- TlKS2 in I-4m2: HSEsol calculated minimum direct energy gap 1.81 eV, density 4.87 g/cm³, energy above the convex hull of competing phases 30 meV atom⁻¹
- Na2ZnPO5H in P2_1/c: r2SCAN+rVV10 total magnetic moment per atom 0.00 μ_B/atom
- α-FeSO4 in Cmcm: DFT-HSE06 maximum atomic magnetic moment μ_max 3.45 Bohr magnetons, magnetization 0.00 T, energy change from FM to the most stable non-FM ordering -5 meV per magnetic atom; vs experiment: ordered moment 4.1 μB (CrVO4 type, for Fe)
- Be3H4Cl2 in P1: DFT-HSE06 calculated minimum direct energy gap 6.21 eV, density 1.41 g/cm³
- MnNaF4 in C2/m: DFT-HSE06 calculated E_g 4.37 eV
- Pt8YbRb in P6/mmm: DFT-r2SCAN maximum atomic magnetic moment μ_max 0.40 Bohr magnetons, magnetization 0.00 T, absolute DOS spin polarization at E_F 0.0 %, energy change from FM to the most stable non-FM ordering -10 meV per magnetic atom
- ZnLuCsO3 in Cmcm: G0W0 with spin-orbit coupling calculated E_g 4.90 eV
- BaSrZnWO6 in F-43m: DFT-HSE06 calculated E_g 4.52 eV; vs experiment: BaSrZnWO6 (Fm-3m): band gap 3.5 eV (powder, 295 K, diffuse reflectance)
- gypsum (CaSO4·2H2O): the RPA on the volume (on PBEsol's orbitals) equilibrium volume V_0 within the random phase approximation (RPA) 10.29 Å³ per atom; vs experiment: volume 10.32 Å³/atom (320 K, diffraction)
- PtRaI6 in P4_2/m: r2SCAN+rVV10 total magnetic moment per atom 0.00 μ_B/atom
- Li12Ba4La in Pmm2: DFT-r2SCAN total magnetic moment per atom 0.00 μ_B/atom
- Li2MoO2F in Cmc21: r2SCAN+U calculated E_g 2.99 eV
- VFe3Li4O8 in Cmm2: r2SCAN+U density 4.36 g/cm³, energy above the convex hull of competing phases 21 meV atom⁻¹
- La3MnP3Se in R3m: DFT-r2SCAN mean atomic volume 27.2 Å³ per atom
- CoBaSiO4 in P1: r2SCAN+U total magnetic moment per atom 0.00 μ_B/atom
- GaRhMg2 in F-43m: DFT-r2SCAN total magnetic moment per atom 0.00 μ_B/atom